DFT results

ZnWO4 (F-43m) / PBEsol / computed smallest direct gap 5.080 eV
OsSe2 (Pnnm), on the lattice of FeSe2 / revTPSS / computed smallest direct gap 1.285 eV
In3GaN4 (P-43m) / rSCAN / computed smallest direct gap 0.345 eV
Al2CO (P-6m2), at 6 GPa / PBE0@PBE / computed smallest direct gap 3.822 eV
GeSiO4 (Cmmm), -1% biaxial strain in the (100) plane / HSE06@PBE / computed smallest direct gap 5.342 eV
HfGeTi2O8 (P2), -1.2% biaxial strain in the (001) plane / GLLB-SC / computed smallest direct gap 5.174 eV
ZrHfO4 (P-4m2) / HSE06@PBE / computed smallest direct gap 6.450 eV
shcherbinaite (V2O5) / PBE0 / computed smallest direct gap 4.333 eV [measured: smallest direct gap 2.3 eV (powder, diffuse reflectance)]
CeOSe (F-43m), on the lattice of CeOS / HSE06 / computed smallest direct gap 2.489 eV
Ge4Si (I-4m2) / HSEsol / computed smallest direct gap 0.881 eV [measured: Si0.2Ge0.8 (hexagonal (lonsdaleite, 2H) random alloy, P63/mmc): band gap 0.57 eV (nanostructure, 4 K, photoluminescence)]
GaAlN2 (Pmn21), at 6 GPa / HSE06@PBE / computed smallest direct gap 4.532 eV
GeO2 (Pa-3) / PBEsol / computed smallest direct gap 0.749 eV [measured: GeO2 (rutile, P42/mnm): band gap 4.68 eV (10 K, optical absorption)]
Pb3Hf2SnO9 (Pm), on the lattice of Pb3Ti2SnO9 / HSE06 / computed smallest direct gap 3.761 eV
B1 KBr / GW (G0W0 from PBE) / computed smallest direct gap 7.022 eV [measured: band gap 7.4 eV]
FeSi-type OsSi (P213), +1% biaxial strain in the (111) plane / GW (G0W0 from PBE) / computed smallest direct gap 0.894 eV [measured: unstrained OsSi (cubic FeSi type, P213): band gap 0.34 eV (300 K)]
CaZrO3 (Cm) / vdW-DF2 / computed smallest direct gap 3.043 eV